Calculations on PbAl2TiO6 (I-42m) (external pressure of 10 GPa) with MACE-MPA-0 (machine-learned potential) yield a mean atomic volume of 10 Å3/atom.
With PBEsol, we obtain for Ge2SnO4 (Pbam) a mean atomic volume of 14 Å3/atom.
Calculations on Mg14InSb (P-6m2) with MACE-MPA-0 (machine-learned potential) yield a ΔH_f of 0.0 eV/atom.
With PBE+D3(BJ), we obtain for In2SbBr (Cm) a volumetric mass density of 5.443 g/cm^3, an average nearest-neighbour interatomic distance of 2.847 Å, a unit-cell parameter a of 16.28 Å, a cell parameter along the b axis of 4.622 Å, a cell parameter along the c axis of 10.73 Å and a β (conventional cell) of 102.0 °.
With PBEsol, we obtain for ordered Sn0.25Ge1.75Pb (Cm) a density of electronic states g(E) within roughly 0.4 eV on either side of the Fermi level of 0.241 states/eV per atom.
With PBE, we obtain for La2RuVO6 (P4/mmm) (external pressure of 5 GPa) (remark: doubtful) a net magnetization of 0.1 μB/atom.
With PBEsol, we obtain for LiZnPO4 (I-4) (+2% uniaxial strain along [001]) a mean atomic volume of 12 Å3/atom. As measured, unstrained LiZnPO4 (Cc) has a volume of 11.97 Å³/atom (diffraction).
Calculations on Ta2Cr3CN4 (P3m1) with MACE-MPA-0 (machine-learned potential) yield a mean atomic volume of 10 Å3/atom.
Calculations on MnGe3SSe3 (R3m) with PBE yield a largest single-site spin moment (m_max) of 4.237 Bohr magnetons.
Calculations on InGaAlSb3 (Imm2) with PBEsol yield a unit-cell parameter a of 4.430 Å, a cell parameter along the b axis of 4.437 Å, a cell parameter along the c axis of 18.78 Å, a volumetric mass density of 5.190 g/cm^3, an average nearest-neighbour interatomic distance of 2.692 Å and a minimum first-shell distance around Ga of 2.666 Å.
Calculations on K2Na2OI2 (I4/mmm) ((001) biaxial strain, ε = +3.6%) with PBEsol yield a relative change in the (001) interplanar spacing of -1.829 %.
With MACE-MPA-0 (machine-learned potential), we obtain for AgCuNiSn (R3m) a second-order elastic constant C11 of 165.3 GPa, a second-order elastic constant C12 of 99.76 GPa, a second-order elastic constant C13 of 72.37 GPa, a second-order elastic constant C33 of 113.8 GPa and a second-order elastic constant C44 of -3.92 GPa.
With r2SCAN+rVV10, we obtain for Mo3WTe8 (Imm2) (+1% biaxial strain in the (010) plane) a theoretical minimum vertical band gap of 0.949 eV.
With LDA, we obtain for ordered Mg0.75Zn0.25O (Cm) a ΔH_f of -2.5 eV/atom.
Calculations on GeSb2Se4 (I-4m2) with LDA yield a ΔH_f of -0.2 eV/atom.
Calculations on Cd2MnZnTe4 (Cm) with PBEsol yield a net magnetization of 0.6 μB/atom.
With PBE, we obtain for TaNbO5 (Pm) (+2.4% biaxial strain in the (010) plane) a CBM effective mass of 0.80 mₑ.
With PBEsol, we obtain for BeAu4O6 (R-3m) (cell parameters taken from BeCu4O6) (remark: doubtful) a density of electronic states g(E) within roughly 0.4 eV on either side of the Fermi level of 0.380 states/eV per atom.
Calculations on rock-salt TiN (Fm-3m) with CHGNet 0.3.0 (machine-learned potential) (remark: without LO-TO splitting) yield an ω_max(Γ) of 271 cm-1.
Calculations on TiCoSi (P-62m) (uniaxially strained by -3% along [1-100]) with PW91 yield a density of electronic states g(E) within roughly 0.2 eV on either side of the Fermi level of 0.689 states/eV per atom.
Calculations on Li3LaBi2 (P-3m1) (+2% biaxial strain in (0001), no Poisson relaxation) with PBE+D3(BJ) (remark: without LO-TO splitting) yield an ω_max(Γ) of 372 cm-1.
Calculations on Ga4Al2N3As3 (P3m1) ((0001) biaxial strain, ε = -3%) with r²SCAN yield a theoretical energy band gap of 0.0 eV.
Calculations on BaTaO3 (Pm-3m) with PBEsol yield a VRH Poisson's ratio of 0.288, a polycrystalline longitudinal sound velocity of 6.031 km/s, an aggregate shear-wave velocity V_S of 3.289 km/s and a Θ_D (elastic) of 457.4 K.
With LDA, we obtain for ReMn2Si (Fm-3m) (remark: doubtful: it includes the strain energy of another functional's geometry) a ΔH_f of -0.2 eV/atom.